cubic Hg3CdS4 (P-43m), cell parameters taken from MgHg3S4 | HSE | calculated minimum direct band gap 0.838 eV | harmonic average of the effective mass of holes over crystal directions 0.197 m_e | Hill-averaged shear modulus G_H 16.76 GPa | isotropic Young's modulus in the Voigt–Reuss–Hill (VRH) scheme 46.48 GPa | C11 80.05 GPa | C12 62.12 GPa
R-Nb2O5 | HSE | calculated minimum direct band gap 4.542 eV | harmonic average of the effective mass of holes over crystal directions 1.865 m_e; vs expt.: Nb2O5 (orthorhombic, Pbam): band gap 3.5 eV
monoclinic ZnCd2PbSe4 (Cm) | B3LYP | calculated minimum direct band gap 2.198 eV
wurtzite-stannite Cu2MgSiS4, +0.75% biaxial strain parallel to (100) | HSE | calculated minimum direct band gap 3.066 eV | strain energy E_s 0.726 meV/atom | direction-averaged in-plane stress σ_ip (positive for tension) 0.903 GPa; vs expt.: unstrained Cu2MgSiS4 (Pmn21): band gap 3.2 eV (powder, UV/Vis/NIR diffuse reflectance)
monoclinic Al3Y2LaO9 (Cm) | evGW@r²SCAN | calculated minimum direct band gap 4.813 eV
orthorhombic AsF3 (Ama2) | evGW0@PBEsol | calculated minimum direct band gap 9.514 eV | median of the energy distribution of optical transitions 13.80 eV
C22H12N2O2S (P-1), at 1 GPa | r²SCAN+D3(BJ) | calculated minimum direct band gap 0.965 eV
monoclinic Bi2Ca2O7 (C2/m) | HSE | calculated minimum direct band gap 2.630 eV | median of the energy distribution of optical transitions 7.938 eV